Computed values

When Mg substituting for V in Ca3V2O8 [C2/m] (1 in 8) is calculated with DFT-HSE06, the computed widest gap near the Fermi level is 2.224 eV, the computed gap between filled and empty levels is 2.224 eV, the net spin moment of the cell is 3 μB and the largest spin moment on one atom is 0.804 μB. In the lab, undoped Ca3V2O8 (R3c) shows a band gap of 3.55 eV (powder, UV-vis diffuse reflectance). When TiSn2PtS8 [P2/m] is calculated with MS-B86bl, the density of states within about 0.4 eV of the Fermi level is 0.164 states/eV per atom. We ran DFT-PBEsol on Ga replacing Zn in TaNi9Zn2 [P4/mmm] (1 in 8) and found that its substitution energy is -0.8 eV. We ran rVV10 on Ga replacing In in Np2Pd2In [P4/mbm] (1 in 6) (remark: not the ground state; doubtful: it includes the strain energy of another functional's geometry) and found that its substitution energy is -0.3 eV. We ran DFT-HSE06 on Au substituting for Cu in CaCu3Ir4O12 [Im-3] (1 in 6) and found that its density of states within about 0.4 eV of the Fermi level is 0.302 states/eV per atom. When Ru5Rh [P-6m2] is calculated with DFT-r2SCAN, the density of states within about 0.4 eV of the Fermi level is 0.861 states/eV per atom. When Cd4HgTe5 [Cm] is calculated with DFT-PBEsol, the transverse speed of sound in a polycrystal is 1.505 km/s and the elastic Debye temperature is 155.1 K. We ran DFT (LDA) on a neutral native Ga interstitial in InGa3S4 [R3m] (32-atom cell) and found that its computed widest gap near the Fermi level is 0.860 eV and its computed gap between filled and empty levels is 0.000 eV.